Calculated properties

compound, space group, system, functional, remark, result, measured
cubic Al₂Ru(110) surface, #225, 10.2 Å film, DFT-PBEsol, -, DOS within ~0.2 eV of E_F 0.450 states/eV per atom, -
HfZrZn, -, "(110) slab, about 9 Å thick, with Mg for the outermost Zn", DFT (LDA), -, DOS within ~0.2 eV of E_F 1.041 states/eV per atom, -
α-SnO, P4/nmm, -, PBE+D3(BJ), -, DOS within ~0.2 eV of E_F 0.034 states/eV per atom, -
orthorhombic CaBi₂, #63, -, DFT-r2SCAN, doubtful, DOS within ~0.2 eV of E_F 0.370 states/eV per atom, -
monoclinic CoCu, #10, -, DFT-r2SCAN, -, DOS within ~0.2 eV of E_F 0.538 states/eV per atom; degree of spin polarisation around E_F -49.64 %; largest single-site spin moment (m_max) 1.915 μB, -
gamma-MoC(112̄0) surface, -, 4.3 Å film, DFT-PBEsol, -, DOS within ~0.2 eV of E_F 0.633 states/eV per atom, -
B2 FeRh, #221, -, DFT-PBEsol, -, DOS within ~0.2 eV of E_F 1.022 states/eV per atom; Fermi velocity averaged over the Fermi surface 3.066 10⁵ m/s; degree of spin polarisation around E_F -74.82 %; largest single-site spin moment (m_max) 3.117 μB, "ordered moment = 3.3 μB (for Fe, in the antiferromagnetic phase, by neutron diffraction)"
rhombohedral KTiSe₂, #160, -, DFT-PBE, -, DOS within ~0.2 eV of E_F 0.436 states/eV per atom; Fermi velocity averaged over the Fermi surface 2.020 10⁵ m/s; degree of spin polarisation around E_F 49.66 %; largest single-site spin moment (m_max) 0.805 μB, -